DFT results

Calculations on NbCr2 [I41/amd] with HSE06 yield a computed band-gap energy of 0.00 eV.
Calculations on ScGaAl2N4 [Cmmm] (at 16 GPa) with HSEsol yield a computed band-gap energy of 3.36 eV.
With PBEsol, we obtain for MgHgS2 [P3m1] a computed band-gap energy of 0.56 eV.
With PBEsol, we obtain for SrPd4O8 [R-3m] a computed band-gap energy of 0.00 eV.
Calculations on TaAlN [P4/nmm] with HSE06 yield a computed band-gap energy of 0.00 eV.
Calculations on MgVO3 [Cmcm] ((100) plane strained biaxially by +1.6%) with r2SCAN yield a computed band-gap energy of 1.83 eV.
Experiment gives unstrained MgSiAs2 (I-42d) an optical gap of 1.83 eV (at an unstated temperature). With HSE06, we obtain for chalcopyrite magnesium silicon arsenide (shear strain of +1.8% between the [001] and [100] directions) a computed band-gap energy of 1.79 eV.
Calculations on Sc2RhAu [P4/mmm] with r2SCAN-L yield a computed band-gap energy of 0.00 eV.
As measured, Cd5SeTe4 (alloy, F-43m) has a band gap of 1.43 eV (photoluminescence). With PBEsol, we obtain for Cd5SeTe4 [R-3m] a computed band-gap energy of 0.00 eV.
With PBEsol, we obtain for Fr2AsCl5 [I4mm] a computed band-gap energy of 3.09 eV.
Calculations on HgSnS [P3m1] with PBEsol+D3(BJ) yield a computed band-gap energy of 0.00 eV.
With sX-LDA, we obtain for In2Al5As6Sb [R3m] ((0001) plane strained biaxially by -0.75%) (remark: doubtful: the gap is so narrow that the bands may be crossed or inverted) a computed band-gap energy of 0.02 eV.
With HSE12, we obtain for ZrAuAl [F-43m] a computed band-gap energy of 1.02 eV.
Calculations on Sc2CSb [P63/mmc] (on the lattice of Ti2CSb) with HSE06 yield a computed band-gap energy of 0.00 eV.
With LDA, we obtain for Sc3Te [Cmcm] a computed band-gap energy of 0.00 eV.
With HISS, we obtain for Ta3NbCr2 [P4/mmm] (at the lattice parameters of Ta3NbMo2) a computed band-gap energy of 0.00 eV.